Within r²SCAN0, Ir2SbAsSe2 [P21, #4] (-1.5% uniaxial strain along [001]) is found to have a calculated minimum direct band gap of 2.941 eV.
Within GW (G0W0 from HSE06), B3 MgTe is found to have a calculated minimum direct band gap of 4.096 eV. When it is measured, the band gap is 3.6 eV.